Ag2ZnSiSSe3 (Cm) by GAM => volume 25.3 Å³ per atom
beta-InSe (P63/mmc), -1% biaxial strain in the (0001) plane by rev-vdW-DF2 => volume 29.7 Å³ per atom
TiZr2S5Se (Cm) by PET-OMAD-S+D3(BJ) (machine-learned potential) => volume 19.6 Å³ per atom
TiMo2AlC2 (P63/mmc) by DFT-r2SCAN => volume 12.1 Å³ per atom
Ti3STe5 (P3m1), (0001) biaxial strain, ε = +3% by r2SCAN+D3(BJ) => volume 26.6 Å³ per atom
C6H11NSe5 (P1) by HSE06+D3 => volume 13.2 Å³ per atom
ordered PbS0.25Se0.25Te0.5 (Pmmm) by PET-OMAD-S (machine-learned potential) => volume 30.5 Å³ per atom
anatase (TiO2) by LAK => volume 11.7 Å³ per atom; vs measured: volume = 11.17 Å³/atom (diffraction)
La2In2Ge2O (I4/mmm) by DFT-HSE06 => volume 23.5 Å³ per atom
Li2CaAg2P2 (R-3m), (10-10) biaxial strain, ε = -1.6% by PET-MAD-S 1.6 (machine-learned potential) => volume 17.1 Å³ per atom
ordered ScHf2.5Zr0.5N4 (I4/mmm), 4 GPa by DFT-r2SCAN => volume 11.3 Å³ per atom
ordered Zr0.5Ti0.5O2 (I-4m2) by DFT (LDA) => volume 12.5 Å³ per atom
Ba2AgCd4Al3 (P-4m2) by MACE-MPA-0 (machine-learned potential) => volume 26.7 Å³ per atom
Li8AgAuBr6 (Immm) by DFT-r2SCAN => volume 20.3 Å³ per atom
Li2MgBr4 (Cmmm), +1.6% [010] uniaxial strain by DFT (LDA) => volume 21.7 Å³ per atom
URuB4 (Cmmm), +2% uniaxial strain along [001] by MS-B86bl => volume 10.0 Å³ per atom
ScAl3C3 (P63/mmc) by DFT-PBEsol => volume 11.5 Å³ per atom; vs measured: volume = 11.68 Å³/atom (diffraction)
Pd6CoAl2 (Fmmm) by HSE12 (remark: not the ground state; doubtful) => volume 14.4 Å³ per atom
C15H7Cl2N4O2 (P2_1/c), 1 GPa by r2SCAN+D3(BJ) => volume 10.7 Å³ per atom; vs measured: C15H7Cl2N4O2 (P21/c) at ambient pressure: volume = 11.85 Å³/atom (293 K, diffraction)
SnCdSSe (P2/m) by DFT-r2SCAN => volume 23.9 Å³ per atom
Ti2NbWCo4Al4 (Cm) by DFT-r2SCAN => volume 13.5 Å³ per atom
CO2 (P4_2/mnm) by HSE06+D3 => volume 15.2 Å³ per atom; vs measured: CO2 (Pa-3): volume = 14.82 Å³/atom (150 K, diffraction)
NaBaCoH6 (F-43m) by DFT-r2SCAN => volume 12.0 Å³ per atom
Mn (Im-3m), 10 GPa by DFT-PBEsol => volume 10.1 Å³ per atom; vs measured: Mn (I-43m) at ambient pressure: volume = 12.20 Å³/atom (diffraction)